LDA predicts that a Cd atom occupying a Ga lattice site in AlScGaN₃ (I4mm) (1-in-5 replacement) has a theoretical largest E_g near the Fermi energy of 0.741 eV and a theoretical ε(lowest unoccupied) − ε(highest occupied) of 0.000 eV. PBEsol gives a neutral vacancy on the Se sublattice (site 3 of 3) in Cd₂SSe (P3m1) (calculated in a cell of 36 atoms) a theoretical largest E_g near the Fermi energy of 0.908 eV and a theoretical ε(lowest unoccupied) − ε(highest occupied) of 0.908 eV. LDA gives Ge₂Si₅ (Imma) a theoretical largest E_g near the Fermi energy of 0.237 eV and a theoretical ε(lowest unoccupied) − ε(highest occupied) of 0.237 eV. PBEsol gives a Sr atom occupying a K lattice site in KO₃Cl phase II (1-in-7 replacement) a theoretical largest E_g near the Fermi energy of 4.563 eV and a theoretical ε(lowest unoccupied) − ε(highest occupied) of 0.000 eV. When undoped KO3Cl (P21/m) is measured, the band gap is 8.0 eV (reflection and photoemission yield spectra). rSCAN gives Mo2S3Se (P-3m1) a theoretical largest E_g near the Fermi energy of 0.472 eV and a theoretical ε(lowest unoccupied) − ε(highest occupied) of 0.472 eV. Measurements on Mo2S3Se (alloy, P63/mmc) find an optical gap of 1.79 eV (1 layer, photoluminescence). PBEsol predicts that α-silicon nitride has a theoretical largest E_g near the Fermi energy of 4.642 eV and a theoretical ε(lowest unoccupied) − ε(highest occupied) of 4.642 eV. As measured, Si3N4 (P31c) has an optical gap of 5.6 eV (powder, diffuse reflectance edge). optB88-vdW predicts that a neutral Y vacancy in YNbO4 (P2/c) (24-atom cell) has a theoretical largest E_g near the Fermi energy of 2.563 eV and a theoretical ε(lowest unoccupied) − ε(highest occupied) of 0.064 eV. As measured, undoped YNbO4 (C2/c) has an optical gap of 4.3 eV (luminescence excitation spectrum). PBE gives HfZr3O8 (Pmm2) a theoretical largest E_g near the Fermi energy of 4.165 eV and a theoretical ε(lowest unoccupied) − ε(highest occupied) of 4.165 eV. mBJ predicts that a Sb atom occupying a Ge lattice site (6-fold site) in Ge₃Si₃N₈ (Imm2) (1-in-6 replacement) has a theoretical largest E_g near the Fermi energy of 3.091 eV and a theoretical ε(lowest unoccupied) − ε(highest occupied) of 0.000 eV. HSE06+D3(BJ) predicts that a N atom occupying an O lattice site in rhombohedral sodium niobium oxide (R3c) (1-in-18 replacement) has a theoretical largest E_g near the Fermi energy of 1.054 eV, a theoretical ε(lowest unoccupied) − ε(highest occupied) of 0.948 eV, a net magnetic moment of the simulation cell (spin only) of 1 μ_B and a maximum local spin moment of 0.599 μ_B. Measurements on undoped NaNbO3 (Pbcm) find a band gap of 3.48 eV. PBEsol predicts that Ge₄SSe₂Te (R3m) has a theoretical largest E_g near the Fermi energy of 0.394 eV and a theoretical ε(lowest unoccupied) − ε(highest occupied) of 0.394 eV. PBEsol predicts that a neutral vacancy on the N sublattice (site 2 of 3) in Sc₄InN₅ (R-3m) (calculated in a cell of 30 atoms) has a theoretical largest E_g near the Fermi energy of 0.604 eV and a theoretical ε(lowest unoccupied) − ε(highest occupied) of 0.000 eV. r2SCAN predicts that P substituting for O in geikielite (MgTiO3) (R-3) (8.33% P) has a theoretical largest E_g near the Fermi energy of 1.135 eV and a theoretical ε(lowest unoccupied) − ε(highest occupied) of 1.135 eV. When undoped MgTiO3 (geikielite, R-3) is measured, the band gap is 3.7 eV. SCAN gives a Sn atom occupying an Al lattice site (site 2 of 3) in GaAl₃O₆ (R3) (16.7% Sn-doped) a theoretical largest E_g near the Fermi energy of 2.702 eV and a theoretical ε(lowest unoccupied) − ε(highest occupied) of 0.000 eV. Experimentally, GaAl3O6 (alloy, R-3c) has a band gap of 7.88 eV (film, XPS energy-loss onset). PBEsol predicts that Be substituting for Al (site 2 of 2) in Al3BN4 (P-42m) (under +2.4% of biaxial strain in the (001) plane, 1 in 12) has a theoretical largest E_g near the Fermi energy of 2.811 eV and a theoretical ε(lowest unoccupied) − ε(highest occupied) of 0.000 eV. HSE06@PBE predicts that Al4As2PSb (Pm) has a theoretical largest E_g near the Fermi energy of 1.341 eV and a theoretical ε(lowest unoccupied) − ε(highest occupied) of 1.341 eV. PBEsol0 predicts that W2Mo3S3Se7 (Cm) has a theoretical largest E_g near the Fermi energy of 2.154 eV and a theoretical ε(lowest unoccupied) − ε(highest occupied) of 2.154 eV. PBE gives hexagonal La2O2S (P-3m1) a theoretical largest E_g near the Fermi energy of 3.066 eV and a theoretical ε(lowest unoccupied) − ε(highest occupied) of 3.066 eV. PBE+D4 gives a Sr atom occupying a Cs lattice site (10-fold site) in Cs₂P₃ (Fmmm) (12.5% Sr-doped) (remark: doubtful) a theoretical largest E_g near the Fermi energy of 0.536 eV. mBJ predicts that a neutral C-on-Si antisite defect in wurtzite silicon carbide (calculated in a cell of 36 atoms) has a theoretical largest E_g near the Fermi energy of 3.060 eV and a theoretical ε(lowest unoccupied) − ε(highest occupied) of 3.060 eV. Experiment gives undoped SiC (2H, P63mc) a band gap of 3.3 eV (298 K, indirect, approximate). PBEsol gives an Al atom occupying a Si lattice site in Si₃GeO₈ (R-3) (1-in-6 replacement) a theoretical largest E_g near the Fermi energy of 3.114 eV and a theoretical ε(lowest unoccupied) − ε(highest occupied) of 0.000 eV. GFN1-xTB (tight binding) gives a vanadium atom occupying a W lattice site in WMoS₄ (P-6m2) (1-in-4 replacement) (remark: doubtful: it relaxed to a cell whose proportions differ from the given one's by over 8%) a theoretical largest E_g near the Fermi energy of 0.625 eV and a theoretical ε(lowest unoccupied) − ε(highest occupied) of 0.000 eV. When undoped WMoS4 (alloy, P63/mmc) is measured, the band gap is 1.4 eV (photoluminescence at ambient conditions). HSE06 predicts that an In atom occupying a Mg lattice site in MgCoGeO₄ (Imma) (1-in-4 replacement) has a theoretical largest E_g near the Fermi energy of 2.522 eV and a theoretical ε(lowest unoccupied) − ε(highest occupied) of 0.000 eV. PBE predicts that Te substituting for Sb (4-fold site) in beta-SbO2 (C2/c) (1 in 12) has a theoretical largest E_g near the Fermi energy of 1.906 eV and a theoretical ε(lowest unoccupied) − ε(highest occupied) of 0.000 eV. Experimentally, undoped SbO2 (Pna21) has a band gap of 3.26 eV (powder, UV-vis absorption at room temperature). r2SCAN gives a neutral vacancy on the Si sublattice in SnSiO₄ (I4₁/amd) (calculated in a cell of 36 atoms) (remark: doubtful) a theoretical largest E_g near the Fermi energy of 1.146 eV. HSE06 predicts that a neutral In-on-Ga antisite (site 1 of 3) in In2Ga3AlN6 (Pm) (24-atom cell) has a theoretical largest E_g near the Fermi energy of 1.641 eV and a theoretical ε(lowest unoccupied) − ε(highest occupied) of 1.641 eV. PBEsol gives a Ti atom occupying a Nb lattice site in a sheet of NbSe₂Br₂ (1-in-6 replacement) a theoretical largest E_g near the Fermi energy of 0.477 eV and a theoretical ε(lowest unoccupied) − ε(highest occupied) of 0.457 eV. PBE+D3 predicts that PbZnSSe (P3m1) has a theoretical largest E_g near the Fermi energy of 0.281 eV and a theoretical ε(lowest unoccupied) − ε(highest occupied) of 0.281 eV. HSE03 predicts that TiSiC₂ (Cm) has a theoretical largest E_g near the Fermi energy of 1.413 eV and a theoretical ε(lowest unoccupied) − ε(highest occupied) of 1.413 eV. MS2 gives Ge substituting for As (next to 3 Al and 1 Ga) in GaAl4As5 (Imm2) (10% Ge) a theoretical largest E_g near the Fermi energy of 1.251 eV and a theoretical ε(lowest unoccupied) − ε(highest occupied) of 0.000 eV. PBEsol+D3(BJ) gives B2 potassium bromide a theoretical largest E_g near the Fermi energy of 3.866 eV and a theoretical ε(lowest unoccupied) − ε(highest occupied) of 3.866 eV. In experiments on KBr (rock salt, Fm-3m), the band gap is 7.4 eV (mostly low-temperature values). r²SCANh predicts that wurtzite CdS (P63mc) (under +0.75% of biaxial strain in the (0001) plane) has a theoretical largest E_g near the Fermi energy of 2.184 eV and a theoretical ε(lowest unoccupied) − ε(highest occupied) of 2.184 eV. Experimentally, unstrained CdS (hexagonal, P63mc) has a band gap of 2.42 eV.